r²SCAN gives CuSeO<sub>4</sub> (P-1, no. 2) a net moment of 0.00 μB/atom. r²SCAN gives LaIr3B (Cm) a net moment of 0.00 μB/atom. r²SCAN predicts that CdIn<sub>3</sub>GeN<sub>5</sub> (P2<sub>1</sub>, no. 4) has a bulk modulus of 147 GPa. r²SCAN predicts that Ca9In10Ge12O48 (F222) has a shear modulus of 56 GPa and a Young's modulus of 146 GPa. r²SCAN predicts that the (10-11) facet of SnGe<sub>2</sub> (P-3m1, no. 164) has a surface energy of 0.91 J/m2. r²SCAN gives the (10-12) surface of TaP (P63/mmc) a surface energy of 2.06 J/m2. r²SCAN+rVV10 gives 6R-TaS<sub>2</sub> (R3m, no. 160) a volume of 19.4 Å³/atom. When TaS2 (Fmm2) is measured, the volume is 35.06 Å³/atom (diffraction). r²SCAN gives CsTi2TaS6 (P-6c2) a volume of 26.7 Å³/atom.